PET-MAD-S 1.6 (machine-learned potential) predicts that NiPd3Sb6Sn2 (space group R-3) (under biaxial strain of +1% in the (10-10) plane) has a volume per atom of 23 Å³ per atom. DFT-r2SCAN predicts that monoclinic NbTe2 (space group C2/m) (under biaxial strain of -1% in the (100) plane) has a volume per atom of 27 Å³ per atom. Experiment gives unstrained NbTe2 (C2/m) a volume of 26.20 Å³/atom (diffraction). DFT-PBEsol gives Cd5MgSSe5 (space group P3m1) a volume per atom of 27 Å³ per atom. SevenNet-0 (machine-learned potential) gives ClGdO (space group P4/nmm) (-3% uniaxial strain parallel to [001]) a volume per atom of 18 Å³ per atom. DFT-PBEsol predicts that Al6Ga2Mn (space group P-62m) (-2% uniaxial strain parallel to [0001]) has a volume per atom of 15 Å³ per atom. DFT-HSE06 predicts that Hf2ZrPd4Ge2Si2 (space group Immm) has a volume per atom of 16 Å³ per atom. DFT-PBEsol gives MnSn2Zr6 (space group P-62m) (under 2 GPa pressure) a volume per atom of 20 Å³ per atom. PET-OMAD-S+D3(BJ) (machine-learned potential) predicts that COSe (space group R3m) (under 2 GPa pressure) has a volume per atom of 18 Å³ per atom.